DFT results

1. SnGe (space group F-43m), +1% strain applied along the [111] axis: GFN1-xTB (tight binding) atomic volume 28.4 Å³/atom
2. Ga3AlO6 (space group R3), (0001)-plane biaxial strain: +3%: PBE calculated Eg 2.44 eV [observed: Al0.5Ga1.5O3 (alloy, monoclinic beta, C2/m): band gap = 5.15 eV (film, XPS energy loss onset)]
3. ZrCo3B2 (space group P6/mmm): LDA density of states within about 0.2 eV of the Fermi energy 0.523 states/eV per atom
4. KGaSe2 (space group I-42d): GLLB-SC calculated Eg 3.31 eV
5. Sn2Ge2Se5S3, 2D sheet, in-plane εxx = εyy = +2.4%: LDA (remark: doubtful) ionization potential 6.42 eV
6. Re2SeMoO12 (space group P4mm): PBEsol (remark: without LO-TO splitting) ω_max(Γ) 1022 cm-1
7. Ge3Si3N8 (space group R-3m), +1.2% strain applied along the [1-100] axis: PET-OMat-S (machine-learned potential) atomic volume 9.4 Å³/atom
8. WSiC2 (space group P3m1): LDA density of states within about 0.2 eV of the Fermi energy 0.264 states/eV per atom, mean carrier speed at the Fermi energy 4.638 10⁵ m/s
9. NaSrTa2O6 (space group Cmmm): LDA atomic volume 12.3 Å³/atom
10. L12 Ag3In: WC mean carrier speed at the Fermi energy 11.75 10⁵ m/s
11. PbSiC2 (space group P3m1), 25% unlike-species pairs, P3m1 ordering: PBEsol (remark: doubtful: it includes the strain energy of another functional's geometry) ΔEf 0.85 eV per atom
12. Ge3Si (space group P63mc): PBEsol atomic volume 22.1 Å³/atom
13. Ti3Pt3GeSi2 (space group P-62m), (0001)-plane biaxial strain: +2%: r2SCAN energy difference ΔE with respect to the unstrained lattice 10.20 meV/atom, half-trace of the in-plane stress tensor (compression negative) 5.211 GPa
14. BiSbSe2Te (space group C2/m), -2% strain applied along the [001] axis: PBE+D3(BJ) atomic volume 28.8 Å³/atom
15. WMo3S8 (space group Imm2), +2.4% biaxial strain in the (010) plane: MACE-MPA-0+D3(BJ) (machine-learned potential) atomic volume 18.5 Å³/atom
16. TiInO3 (space group R3c): LDA density 6.376 g/cm³, mean nearest-neighbor separation 1.989 Å, unit cell dimension a 5.406 Å, c-axis lattice parameter 13.01 Å, ⟨dNN⟩ (In site, 6-fold coordination) 2.317 Å
17. Fe3Ni2 (space group C2/m), -0.75% strain applied along the [001] axis: PET-OMat-S (machine-learned potential) energy difference ΔE with respect to the unstrained lattice 0.585 meV/atom, applied uniaxial stress (σ > 0 for tension) -2.282 GPa
18. Si2N2O (space group Cmc21), +2% uniaxial strain along [001], other dimensions held: PBEsol lowest optical phonon frequency at Γ (imaginary shown as negative) 161.6 cm-1, ⟨ε∞⟩ 3.387, polarization-averaged long-wavelength refractive index 1.840 [observed: unstrained Si2N2O (Cmc21): refractive index = 1.74 (at 589 nm, least principal value)]
19. Ba2CdGeO5 (space group Pmm2): WC (remark: doubtful: it includes the strain energy of another functional's geometry) ΔEf -1.88 eV per atom
20. LiCr2F7 (space group C2/c): r2SCAN net spin moment 0.60 μB per atom
21. Mn2P (space group P-62m): RPBE net spin moment 1.27 μB per atom
22. Ca2NF (space group P-3m1): LDA lowest optical phonon frequency at Γ (imaginary shown as negative) 78.95 cm-1
23. Rb2TaNbO6 (space group Fm-3m): r2SCAN bulk modulus B 198 GPa
24. In6AlBN8 (space group P-42m): PBEsol (remark: doubtful: the gap is so narrow that the bands may be crossed or inverted) calculated Eg 0.07 eV
25. AgInO3 (space group R3m), in the unit cell of CuInO3: PBE density of states within about 0.2 eV of the Fermi energy 0.340 states/eV per atom
26. Zr2PO (space group R-3m), under 7.5 GPa pressure: PBEsol mean carrier speed at the Fermi energy 5.339 10⁵ m/s
27. TaNbS4, 2D sheet: PBE density of states within about 0.2 eV of the Fermi energy 0.756 states/eV per atom
28. Cd4AsPCl2 (space group P1): PBEsol (remark: doubtful: the gap is so narrow that the bands may be inverted) effective mass of electrons 0.09 m_e
29. CuPt (space group P4/mmm): PBE density of states within about 0.2 eV of the Fermi energy 0.917 states/eV per atom
30. Tl12NFBr8 (space group P4/m): r2SCAN (remark: doubtful: it includes the strain energy of another functional's geometry) ΔEf -0.85 eV per atom
31. CoNi2TiAl4 (space group Pmmm): SevenNet-l3i5 (machine-learned potential) Hill shear modulus 46.48 GPa, Young's modulus (Voigt–Reuss–Hill average) 126.5 GPa
32. Cs2BiPb3 (space group R-3m): PBE (remark: doubtful) density of states within about 0.2 eV of the Fermi energy 0.545 states/eV per atom